Computed values

Compound  Space group  Theory  Mean atomic volume [Å3/atom]  measured
RhPtNi2  I-4m2  MACE-MPA-0 (machine-learned potential)  13.1  -
LiLuSeS  P1  HISS  20.8  -
SrBiSe2F  P4/nmm  PET-MAD-S 1.6+D3(BJ) (machine-learned potential)  24.8  -
ordered GaP0.5Sb0.5  Pmn2_1  PBEsol  23.9  -
Ti2WCo  Cmmm  vdW-DF2  15.5  -
Zr2S3Se  C2/m  r2SCAN+rVV10  24.2  -
SbAs3Ag4Se8  R-3m  r2SCAN+D3(BJ)  21.6  -
chalcopyrite AgGaS2  I-42d  LDA  20.5  volume = 21.30 Å³/atom (diffraction)
MoGaO4  I4_1md  PET-OMat-S (machine-learned potential)  11.0  -
Ti2NbWCu2  P4mm  r2SCAN+D3(BJ)  14.7  -
Cu4Al4S4TeSe3  Pm  r2SCAN  20.6  -
LiBa2CuP2  P-6m2  HSE06  24.4  -